La2Pd6P (R-3m), (0001) surface, film 5.7 angstroms in thickness; HISS (remark: doubtful: it includes the strain energy of another functional's geometry); γ_surf 1.02 J/m^2
NaCdAs (Pnma); DFT-r2SCAN; unit-cell edge length a 7.546 Å; b 4.464 Å; cell parameter along the c axis 8.069 Å; crystallographic density Dx 5.140 g cm⁻³; average nearest-neighbor distance 2.823 Å; minimum interatomic distance 2.728 Å [expt.: a = 7.576, b = 4.471, c = 8.044 Å (diffraction, on the paper's own axes)]
WRuCu2Al6 (Amm2), neutral antisite W on the Cu sublattice (14-fold site), pure-element reservoirs, 30-atom supercell; optB88-vdW (remark: doubtful: it includes the strain energy of another functional's geometry); defect formation energy 0.45 eV
Li4CuNBr2 (Immm); DFT-r2SCAN; formation energy -1.08 eV/atom
InGaAl8N10 (P4/m); r2SCAN+rVV10 (remark: doubtful: it includes the strain energy of another functional's geometry); formation energy -1.20 eV/atom
SnSi2N4 (Pm); DFT-r2SCAN (remark: doubtful); hole conductivity effective mass (directional harmonic mean) 1.692 m_e
La3RhPt2Sn3 (P31m), neutral interstitial Pt, 27-site supercell; DFT-HSE06; D(E) averaged from about 0.4 eV below to about 0.4 eV above EF 0.311 states/eV per atom
Ta2Fe3Ga (P63/mmc), (10-10) surface, 8.3 Å film; DFT-r2SCAN; D(E) averaged from about 0.2 eV below to about 0.2 eV above EF 0.802 states/eV per atom; DOS spin polarization near EF 16.68 %; maximum local spin moment 3.003 Bohr magnetons